- MnFe2Ni3 (P4/mmm), under biaxial strain of +1% in the (001) plane, other dimensions fixed: rSCAN net spin moment 1.83 μ_B/atom
- ZrN (P63/mmc): PBEsol (remark: without LO-TO splitting) highest optical phonon frequency at Γ 640 cm⁻¹
- TiTaRuPt (Pmmm): PET-OMat-S (machine-learned potential) min. optical phonon freq. at Γ (imag. as negative) 89.20 cm⁻¹
- FeCoNi2B4 (Pm), uniaxial [100] strain of -1.2%: PBE longest B bond length in the first coordination shell 1.814 angstrom, average transverse strain 0.397 %
- NbWTe4, sheet, in-plane uniaxial ε = +3%, ⊥ shortest lattice translation: r2SCAN+rVV10 electronic density of states near the Fermi level (within about 0.2 eV) 0.597 states/eV per atom, strain energy per atom 8.439 meV atom⁻¹, in-plane uniaxial stress (+ tensile, − compressive) 2.318 N/m
- β-Ga2O3 (C2/m), +3% biaxial strain in the (001) plane: PBEsol unit-cell edge length a 12.64 angstrom, b 3.141 angstrom, c-axis lattice parameter 5.726 angstrom, density 5.649 g/cm^3, mean nearest-neighbour (NN) spacing 1.882 angstrom, shortest Ga–X distance (X in the first shell) 1.844 angstrom; vs experiment: Ga2O3 (C2/m): a = 4.982, c = 13.433 Å (298 K, on the paper's own axes); unstrained Ga2O3 (β, C2/m): density 5.88 g/cm³ (X-ray density)
- L10 CuNi, uniaxial [100] strain of +1%: PBEsol c-axis lattice parameter 3.524 angstrom, density 9.372 g/cm^3, mean nearest-neighbour (NN) spacing 2.468 angstrom, shortest Cu–X distance (X in the first shell) 2.468 angstrom, longest Cu bond length in the first coordination shell 2.491 angstrom, average transverse strain -0.338 %
- D019 Ti3Ga (P63/mmc): optB88-vdW average volume per atom 16.1 Å³/atom; vs experiment: volume 16.54 Å³/atom (diffraction)
- Ba2NbSnSe6 (P4/mmm): PBEsol ΔE_f -1.03 eV atom⁻¹
- anatase TiO2 (I41/amd), started as C2/c: PBEsol0 (remark: doubtful: it includes the strain energy of another functional's geometry) total energy with respect to the anatase phase 0.010 meV atom⁻¹
- 1T-HfSe2, uniaxial strain ∥ [11-20]: +1.6%, transverse dimensions constant: PET-MAD-S 1.6+D3(BJ) (machine-learned potential) min. optical phonon freq. at Γ (imag. as negative) 109.5 cm⁻¹
- HfGeO4 (P-4m2): PBE min. optical phonon freq. at Γ (imag. as negative) 30.60 cm⁻¹
- Nb2TiWS8 (Cm): MACE-MPA-0 (machine-learned potential) min. optical phonon freq. at Γ (imag. as negative) -59.54 cm⁻¹
- Ge3Sc2Se3Te3 (C2/m), at 1 GPa: HSE06 computed E_gap 0.79 eV
- MgCrPBr (Pmm2), +4.5% shear, axes [010] and [001]: PBEsol net spin moment 1.00 μ_B/atom
- Co2FeAl (Fm-3m): revPBE mean magnitude of the group velocity on the Fermi surface 6.392 10⁵ m/s, largest single-site spin moment (m_max) 2.771 μ_B; vs experiment: CoFe0.5Al0.5 (Pm-3m): ordered moment 2.68 μB (film, 10 nm, for Fe, 300 K, XMCD sum rules)